WTaN$_{2}$ (space group #156), on the lattice of WMoN2; DFT-HSE06; calculated band gap 0.0 eV
MgCd$_{2}$Zn$_{5}$O$_{8}$ (space group #156); SCAN0; calculated band gap 2.7 eV
SiGe (space group #187), +0.5% biaxial strain in the (0001) plane; GFN1-xTB (tight binding); calculated band gap 0.3 eV [observed: Si0.5Ge0.5 (alloy, amorphous): optical gap = 1.43 eV (film, hydrogenated a-Si,Ge:H, about 50 at.% Ge, magnetron sputtered, Tauc plot)]
SrCa$_{2}$Se$_{3}$ (space group #71); DFT-r2SCAN; calculated band gap 2.6 eV
CaHfGeO$_{5}$ (space group #15); DFT (LDA); calculated band gap 3.8 eV
C15 NbCo$_{2}$, +3% uniaxial strain along [111], other dimensions held; DFT-HSE06; calculated band gap 0.0 eV [observed: unstrained NbCo2 (MgCu2 type, Fd-3m): band gap = 0 eV (a metal, no gap)]
Sc4Al2CN (space group P-3m1), on the lattice of Sc4Ga2CN; DFT-r2SCAN; calculated band gap 0.0 eV
Ag$_{2}$HgGeSSe$_{3}$ (space group #8); HSE12; calculated band gap 1.1 eV
ZnPd$_{5}$As (space group #123), on the lattice of MgPd5As; DFT-HSE06; calculated band gap 0.0 eV
Fe$_{6}$AlGe (space group #123); DFT-r2SCAN; calculated band gap 0.0 eV
Mg$_{2}$SnZn$_{2}$O$_{5}$ (space group #160); HSEsol+SOC; calculated band gap 0.0 eV
Ru$_{2}$Pt (space group #189), on the lattice of Ru2Ni; DFT-HSE06; calculated band gap 0.0 eV
fluorite-type SrCl2 (space group Fm-3m), -1.2% biaxial strain in the (111) plane; HSE03; calculated band gap 6.4 eV [observed: unstrained SrCl2 (Fm-3m): band gap = 7.5 eV (Cl K and L2)]
InGaO$_{3}$ II, +1.6% biaxial strain in the (11-20) plane; CAM-B3LYP; calculated band gap 6.2 eV [observed: unstrained InGaO3 (β-Ga2O3 type, C2/m): band gap = 3.3 eV (approximate)]
Ga2O3 (space group Pnma), on the lattice of Sc2O3; DFT-HSE06 (remark: doubtful: the cells may differ in a second way, such as a distortion that only some of them made, so their differences needn't come from the stated change); calculated band gap 2.7 eV [observed: unstrained Ga2O3 (C2/m): band gap = 4.9 eV (direct)]
InAlN$_{2}$ (space group #156), at 4 GPa; DFT-HSE06; calculated band gap 2.2 eV [observed: Al0.5In0.5N (alloy, wurtzite, P63mc): optical gap = 2.56 eV (film, sputtered on sapphire, degenerate n-type 10^20-10^21 cm-3, Burstein-Moss shifted)]
VMo (space group #74), on the lattice of NbMo; r²SCAN+SOC; calculated band gap 0.0 eV
KTiF$_{5}$ (space group #71); HSEsol; calculated band gap 6.3 eV
GaAlBi$_{2}$ (space group #122); DFT-HSE06; calculated band gap 0.0 eV
TlCuAgInCl$_{6}$ (space group #146); DFT-HSE06; calculated band gap 3.1 eV
Pb$_{3}$SSe$_{2}$ (space group #12); HISS+SOC; calculated band gap 0.4 eV
Cu$_{3}$AuZn$_{4}$ (space group #123); LDA+SOC; calculated band gap 0.0 eV
CaCu$_{2}$SiSe$_{4}$ (space group #121); PBEsol+U+D4; calculated band gap 1.7 eV
alpha′-Ga$_{2}$S$_{3}$ (space group #9), -1.5% uniaxial strain along [010], other dimensions held; rev-vdW-DF2; calculated band gap 1.7 eV [observed: unstrained Ga2S3 (Cc): band gap = 3.4 eV]
NbMo3 (space group Immm), at 8 GPa; MS-B86bl; calculated band gap 0.0 eV
Hf6ZrTiRh4 (space group I4mm); DFT-HSE06; calculated band gap 0.0 eV
HgZnSe$_{2}$ (space group #115); N12-SX; calculated band gap 0.9 eV
WO$_{2}$ (space group #225), at 5 GPa; DFT-r2SCAN; calculated band gap 0.0 eV
cadmoselite (CdSe), -2.25% uniaxial strain along [11-20], other dimensions held; DD-r²SCANH; calculated band gap 1.7 eV [observed: unstrained CdSe (hexagonal, P63mc): band gap = 1.7 eV]
Au$_{2}$GeS$_{3}$ (space group #9); GW (G₀W₀@HSE06); calculated band gap 1.1 eV
TlBiF$_{4}$ (space group #123); DD-PBE0; calculated band gap 5.7 eV
CO$_{2}$ (space group #20); WC; calculated band gap 6.9 eV